Simulation summary

Task: estimate the DFT (LDA) result for KGaGeS4 in I-4 (remark: without LO-TO splitting).
Answer: highest zone-center phonon frequency 393 cm⁻¹

Task: estimate the CAM-B3LYP result for anatase-type zirconium oxide (-1.2% biaxial strain in the (110) plane).
Answer: computed smallest direct gap 8.957 eV
Measurements on unstrained ZrO2 (monoclinic, P21/c) find a smallest direct gap of 5.3 eV (electron energy loss spectroscopy).

Q: What does DFT-HSE06 give for FrScS2 in P6_3/mmc, No. 194?
A: The volume is 27 Å³ per atom.

Task: estimate the revTPSS result for NbRu5Al4 in P4/mmm, No. 123.
Answer: density of states within about 0.2 eV of the Fermi level 0.631 states/eV per atom

Q: What does DFT-r2SCAN give for orthorhombic nickel monogermanide (-1% biaxial strain in the (001) plane)?
A: The lattice constant a is 5.233 Å, the lattice constant b is 3.429 Å, the lattice constant c is 5.883 Å, the density is 8.264 g/cm³, the mean distance to the nearest neighbour is 2.321 Å and the shortest distance from Ni to its first shell of neighbours is 2.321 Å.
As measured, NiGe (Pnma) has a = 5.381, b = 3.428, c = 5.811 Å (diffraction, on the paper's own axes).

Task: estimate the PBEsol+SOC result for Nb2In in I4/mmm (remark: without LO-TO splitting).
Answer: highest zone-center phonon frequency 199 cm⁻¹

Task: estimate the DFT-HSE06 result for Pd3In in Pm-3m, No. 221.
Answer: volume 16 Å³ per atom

Task: estimate the DSH result for In2Sb2S3Se3 in R3m (+1% biaxial strain in the (0001) plane).
Answer: computed band gap 1.3 eV

Task: estimate the DFT-HSE06 result for NaGaPbO4 in I-4, No. 82.
Answer: computed smallest direct gap 2.928 eV

Q: What does DFT-r2SCAN give for lithium zinc orthophosphate in I-4, No. 82 (-1% uniaxial strain along [100])?
A: The lattice constant c is 7.454 Å, the density is 3.378 g/cm³, the mean distance to the nearest neighbour is 1.664 Å, the shortest distance from Li to its first shell of neighbours is 1.980 Å, the longest distance from Li to its first shell of neighbours is 1.983 Å and the mean transverse strain is 0.334 %.

Q: What does DFT-PBEsol give for CaMgLaAg in F-43m, No. 216?
A: The lowest optical phonon at the zone centre (negative if imaginary) is 70.34 cm⁻¹, the electron-phonon coupling constant λ is 0.256 and the electrons' mean free path at 300 K is 7.189 nm.

Task: estimate the HSE06+D3 result for 2H-tungsten disulphide in P6_3/mmc, No. 194 (+2.25% shear strain between [11-20] and [0001]).
Answer: mean distance to the nearest neighbour 2.390 Å, shortest distance from S to its first shell of neighbours 2.390 Å and longest distance from S to its first shell of neighbours 2.391 Å

Q: What does DFT-PBEsol give for ZrNbRu2 in P4/mmm, No. 123?
A: The volume is 16 Å³ per atom.

Q: What does PET-MAD-S 1.6 (machine-learned potential) give for WAl5 in R32, No. 155 (+1.2% uniaxial strain along [1-100])?
A: The volume is 15 Å³ per atom.

Q: What does DFT-PBEsol give for Mg2HgGe in Fm-3m?
A: The bulk modulus is 59 GPa.

Task: estimate the DFT-PBEsol result for HfAuCu4 in F-43m, No. 216.
Answer: density of states within about 0.2 eV of the Fermi level 0.526 states/eV per atom

Q: What does WC give for LaAuOS in Cmme?
A: The volume is 19 Å³ per atom.

Task: estimate the rVV10 result for boron nitride in P-6m2, No. 187 (+1% uniaxial strain along [0001]).
Answer: volume 9 Å³ per atom
Experimentally, unstrained BN (F-43m) has a volume of 5.91 Å³/atom (diffraction).

Q: What does DFT-PBEsol give for MgScTa in P3m1, No. 156?
A: The resistivity at 300 K is 63 μΩ cm.

Q: What does PET-OMat-S (machine-learned potential) give for R-niobia (-1% uniaxial strain along [001]) (remark: without LO-TO splitting)?
A: The highest zone-center phonon frequency is 786 cm⁻¹.
In the lab, unstrained Nb2O5 (N, C2/m) shows a highest zone-centre phonon of 995 cm⁻¹ (298 K).

Task: estimate the DFT-r2SCAN result for CoPdCu2N in P4/mmm, No. 123 (-4.5% biaxial strain in the (001) plane, other dimensions held) (remark: without LO-TO splitting).
Answer: highest zone-center phonon frequency 711 cm⁻¹

Q: What does HSE06+D3 give for Cd2Al2S2Se3 in P-3m1 (on the lattice of Mg2Al2S2Se3)?
A: The computed band gap is 1.4 eV.

Q: What does B1WC give for Fr2LuAgBr6 in Fm-3m, No. 225 (-1.5% uniaxial strain along [110]) (remark: doubtful: the step to a band edge, which was taken from another method's bands, may not hold here)?
A: The computed band gap is 4.0 eV.

Q: What does MACE-MPA-0 (machine-learned potential) give for TiAu3 in I4/mmm, No. 139?
A: The formation energy is -0.3 eV per atom.